crystal, space group, system, functional, remark, result, measured
Ru₂GeO, R3m, -, DFT-LDA, -, D(E) averaged from about 0.2 eV below to about 0.2 eV above EF 0.749 states/eV per atom; mean magnitude of the group velocity on the Fermi surface 2.914 10⁵ m/s, -
TaRuAl, Imma, -, r²SCAN, -, D(E) averaged from about 0.2 eV below to about 0.2 eV above EF 1.016 states/eV per atom, -
VNb₂W₃, P4/mmm, -, GGA-PBEsol, -, D(E) averaged from about 0.2 eV below to about 0.2 eV above EF 0.706 states/eV per atom; G_VRH 72.24 GPa; E_VRH 197.8 GPa; C11 394.6 GPa; C12 178.5 GPa; C13 179.3 GPa, -
HfV₅, Cmmm, -, GGA-PBEsol, -, D(E) averaged from about 0.2 eV below to about 0.2 eV above EF 1.683 states/eV per atom; orientationally averaged unscreened plasma frequency 5.434 eV; orientation-averaged ρλ product 5.412 10⁻¹⁶ Ω m², -
MnV2S6, C2/m, -, r2SCAN+D3(BJ), -, D(E) averaged from about 0.2 eV below to about 0.2 eV above EF 0.241 states/eV per atom; spin polarization near the Fermi level 84.85 %; maximum site-projected spin moment 3.091 μB, -
ZrRuPdGa, I-4m2, -, GGA-PBEsol, -, D(E) averaged from about 0.2 eV below to about 0.2 eV above EF 0.302 states/eV per atom; mean magnitude of the group velocity on the Fermi surface 6.317 10⁵ m/s; G_VRH 66.17 GPa; E_VRH 177.9 GPa; C11 237.7 GPa; C12 166.6 GPa, -
MoNi₅, P6̄2m, -, DFT-LDA, -, D(E) averaged from about 0.2 eV below to about 0.2 eV above EF 1.159 states/eV per atom, -
Rh₅Cd, P4/mmm, under uniaxial strain of +2.4% in the [110] direction, GGA-PBEsol, -, D(E) averaged from about 0.2 eV below to about 0.2 eV above EF 1.321 states/eV per atom; strain energy per atom 6.698 meV/atom; axial stress under uniaxial loading (tensile positive) 6.082 GPa, -
CuAl2-type FeGe₂, -, -, OFR2, -, D(E) averaged from about 0.2 eV below to about 0.2 eV above EF 0.414 states/eV per atom; spin polarization near the Fermi level -0.85 %; maximum site-projected spin moment 1.526 μB, "ordered moment 1 μB (for Fe, 4.2 K, approximate)"
In₄N₂PAs, R3m, -, GGA-PBEsol, -, D(E) averaged from about 0.2 eV below to about 0.2 eV above EF 0.158 states/eV per atom, -
Ti₄ZnInN₂, P6̄m2, under uniaxial strain of -1% in the [11̄00] direction, HSE, -, D(E) averaged from about 0.2 eV below to about 0.2 eV above EF 0.338 states/eV per atom; strain energy per atom 1.262 meV/atom; axial stress under uniaxial loading (tensile positive) -2.672 GPa, -
CuZn₃Te₄, P4̄3m, -, TM, -, D(E) averaged from about 0.2 eV below to about 0.2 eV above EF 0.511 states/eV per atom, -
Ir, -, -0.8% (111) biaxial strain, vdW-DF2, -, "D(E) averaged from about 0.2 eV below to about 0.2 eV above EF 1.134 states/eV per atom; mean magnitude of the group velocity on the Fermi surface 6.692 10⁵ m/s; orientationally averaged unscreened plasma frequency 9.706 eV; bare in-plane plasma frequency ωp,ab 9.721 eV; intraband plasma frequency ωp (E ∥ c) 9.674 eV; orientation-averaged ρλ product 3.898 10⁻¹⁶ Ω m²", "Ir (Fm-3m): product of resistivity and mean free path 3.8 10⁻¹⁶ Ω m² (film, 295 K, by Fuchs' model, Fuchs-Sondheimer fit of resistivity against thickness)"
BaZnGa₂Al, I4̄m2, -, DFT-LDA, -, D(E) averaged from about 0.2 eV below to about 0.2 eV above EF 0.319 states/eV per atom, -
Ba₂AuCu, R3m, under uniaxial strain of -1.2% in the [11̄00] direction, GGA-PBEsol, -, D(E) averaged from about 0.2 eV below to about 0.2 eV above EF 0.672 states/eV per atom; mean magnitude of the group velocity on the Fermi surface 3.518 10⁵ m/s; strain energy per atom 0.634 meV/atom; axial stress under uniaxial loading (tensile positive) -0.442 GPa, -
Lu₂N, R3̄m, with the lattice vectors of Sc₂N, rVV10, -, D(E) averaged from about 0.2 eV below to about 0.2 eV above EF 0.550 states/eV per atom; mean magnitude of the group velocity on the Fermi surface 4.131 10⁵ m/s, -
VPd, Pmma, -0.75% uniaxial strain along [100], DFT-LDA, -, D(E) averaged from about 0.2 eV below to about 0.2 eV above EF 1.211 states/eV per atom; mean magnitude of the group velocity on the Fermi surface 2.739 10⁵ m/s, -
YCoAl5, P4/mmm, -, r²SCAN, -, D(E) averaged from about 0.2 eV below to about 0.2 eV above EF 0.256 states/eV per atom, -
Ti₂MoRu, P4/mmm, -, rev-vdW-DF2, -, D(E) averaged from about 0.2 eV below to about 0.2 eV above EF 0.825 states/eV per atom; mean magnitude of the group velocity on the Fermi surface 4.732 10⁵ m/s, -
Hf₂ZrVN₄, Pmmm, -, PBEsol+SOC, -, D(E) averaged from about 0.2 eV below to about 0.2 eV above EF 0.449 states/eV per atom; maximum site-projected spin moment 1.319 μB; highest atom-resolved orbital moment mL in absolute value 0.020 μB, -
BaZnGa2Mg, I-4m2, -, r²SCAN, -, "D(E) averaged from about 0.2 eV below to about 0.2 eV above EF 0.410 states/eV per atom; orientationally averaged unscreened plasma frequency 4.860 eV; bare in-plane plasma frequency ωp,ab 4.536 eV; intraband plasma frequency ωp (E ∥ c) 5.450 eV; orientation-averaged ρλ product 16.03 10⁻¹⁶ Ω m²; basal-plane ρλ 17.33 10⁻¹⁶ Ω m²", -
CuAl₇, P1̄, -, HSE, -, D(E) averaged from about 0.2 eV below to about 0.2 eV above EF 0.341 states/eV per atom, -
Cs₂NaZnF₆, Fm3̄m, pressurized to 8 GPa, AM05, "doubtful: the average over energy may be far from the value at the Fermi level itself, and can even change the other way", D(E) averaged from about 0.2 eV below to about 0.2 eV above EF 0.955 states/eV per atom, -
LaYCuZn, F-43m, on the lattice of LaYAgZn, mBEEF, -, D(E) averaged from about 0.2 eV below to about 0.2 eV above EF 0.757 states/eV per atom; mean magnitude of the group velocity on the Fermi surface 4.083 10⁵ m/s, -